Calculated properties

[r²SCAN+rVV10] monoclinic Cu3Sn2O5 (P21/c, monoclinic): enthalpy of formation = -1.2 eV/atom
[r2SCAN] orthorhombic Sc2MoN3 (C222, orthorhombic): enthalpy of formation = -1.6 eV/atom
[r2SCAN] monoclinic K3SnTe3 (C2/m, monoclinic): crystallographic density Dx = 3.57 g/cm3, formation energy with respect to competing phases = 6 meV/atom, cohesive energy (E_coh) = 2.80 eV/atom; vs observed: K3SnTe3 (monoclinic): density = 3.66 g/cm³ (X-ray density)
[r²SCAN+U] trigonal Cu5FeSc5CrO13 (P3m1, trigonal): bulk elastic modulus = 160 GPa
[r2SCAN] monoclinic NbO2 (P21/c, monoclinic): mean atomic volume = 12 Å3/atom; vs observed: NbO2 (I41/a): volume = 11.59 Å³/atom (diffraction)
[r²SCAN+rVV10] monoclinic FeRu2S6 (P21/c, monoclinic), non-spin-polarized: mean atomic volume = 14 Å3/atom
[r²SCAN+rVV10] monoclinic Ti2CrCoAs2 (1 0 0) (P21/m, monoclinic): work function Φ = 3.3 eV
[r²SCANh] tetragonal NaBaZnInO4 (I-4, tetragonal): mean atomic volume = 15 Å3/atom
[r2SCAN] HfTe (I41md), (211) surface: E_surf = 1.0 J/m^2
[r²SCAN+rVV10] tetragonal Y2GeS (I41/amd, tetragonal): crystallographic density Dx = 5.05 g/cm3, formation energy with respect to competing phases = -21 meV/atom, cohesive energy (E_coh) = 5.71 eV/atom, DOS at EF = 0.14 per eV per atom
[r²SCAN+rVV10] tetragonal KMgP (P4/nmm, tetragonal): bulk elastic modulus = 35 GPa
[r2SCAN] Ca3Hf2Ge (Pm) (remark: the magnetic order is undecided): total magnetic moment per atom = 0.1 Bohr magnetons per atom